Computed values

MgPdF4 (space group Cmmm), (010) surface, 10.0 Å film; DFT-PBEsol; surface formation energy: 0.28 J/m^2
CaAuInGa (space group C2/m), (100) surface, 10.4 Å film; DFT (LDA) (remark: doubtful); density of states within about 0.2 eV of the Fermi energy: 0.393 states/eV per atom
(110) BiNbO4 surface (space group No. 36), 3.8 Å thick; DFT-PBEsol; surface formation energy: 0.40 J/m^2
Ta3W5 (space group R32); DFT (r2SCAN); density of states within about 0.4 eV of the Fermi energy: 0.724 states/eV per atom; mixing enthalpy (reference states: W and Ta, both in space group Pm-3n): -37.66 meV per atom
AgCuAl6 (space group No. 225), neutral Cu monovacancy, 32-atom supercell, referenced to the pure elements; DFT-PBEsol; defect formation enthalpy ΔH_f: 0.77 eV
TlMo2O2Cl7 (space group No. 59), neutral Cl monovacancy (site 1 of 3), 24-atom host supercell; PBEsol+DMFT; largest screened d-shell local moment in the paramagnetic phase: 0.924 μB; largest instantaneous d-electron local moment: 1.726 μB
GdFeO3-type LaTiO3, Ru substituting for Ti, 1 out of 8; DFT-PBEsol (remark: doubtful: two programs disagree under PBEsol); density of states within about 0.4 eV of the Fermi energy: 0.450 states/eV per atom; M_tot per cell: 2.508 μB; maximum site-projected spin moment: 0.289 μB
Cs2SnBr4I2 (space group I4/mmm), (101) surface, 12.8 Å film; DFT (r2SCAN); ionization potential: 6.17 eV
(100) AuAg4In surface (space group No. 12), 4.3 Å thick; r²SCAN+SOC (remark: doubtful); density of states within about 0.2 eV of the Fermi energy: 0.347 states/eV per atom
(100) Ta2Nb surface (space group No. 139), 11.5 Å thick; hybrid DFT (HSE06); density of states within about 0.2 eV of the Fermi energy: 0.816 states/eV per atom
LaAg3In2 (space group P63/mmc), (10-10) surface, 4.1 Å film; DFT (r2SCAN); density of states within about 0.2 eV of the Fermi energy: 0.732 states/eV per atom
LiMnO2 (space group Fddd); HSEsol; calculated largest gap near E_F: 3.508 eV; calculated energy of the lowest unoccupied state relative to the highest occupied state: 3.508 eV; maximum site-projected spin moment: 3.438 μB; vs experiment: LiMnO2 (Pmmn): ordered moment 3.69 μB (for Mn, 11 K, neutron powder diffraction)